Calculations on Ag2Au2Sr in I4/mmm, No. 139 with PET-MAD-S 1.6 (machine-learned potential) yield a lowest optical phonon at the zone centre (negative if imaginary) of 65.97 cm⁻¹.
Calculations on Zn2Ge2P2SbAs in P1 with HSE06 hybrid DFT yield a longest distance from Zn to its first shell of neighbours of 2.618 Å.
Calculations on tetragonal AgGaS2 with DFT (PBEsol) yield a volume of 21 Å³ per atom. Experimentally, it has a volume of 21.15 Å³/atom (diffraction).
Calculations on Sc2Se in P63mc with r2SCAN+D3(BJ)-ATM yield a volume of 22 Å³ per atom.
Calculations on LiZn2ScSe4 in I-42m (at 1.5 GPa) with WC yield a theoretical smallest direct gap of 2.159 eV.
With HSE06 hybrid DFT, we obtain for CaO4Te in P2/c, No. 13 a theoretical smallest direct gap of 3.986 eV, a hole mass (harmonic mean over directions) of 3.156 m_e, a shear modulus (Hill average) of 53.26 GPa, a Young's modulus (Hill average) of 137.4 GPa, a Poisson's ratio (Hill average) of 0.290 and a longitudinal speed of sound in a polycrystal of 6.082 km/s.
Calculations on Fe3GaPb2 in P6/mmm, No. 191 with DFT (PBEsol) yield an elastic constant C33 of 196.0 GPa, an elastic constant C44 of 37.20 GPa, a highest zone-centre vibration of the computed cell of 235.7 cm⁻¹, a largest spin moment on one atom of 2.049 μB, a Poisson's ratio (Hill average) of 0.309 and a longitudinal speed of sound in a polycrystal of 4.060 km/s.
With r2SCAN meta-GGA, we obtain for Hf4NiSi in I422 a lattice constant a of 6.426 Å, a lattice constant c of 5.301 Å, a density of 12.15 g/cm³ and a mean distance to the nearest neighbour of 2.718 Å.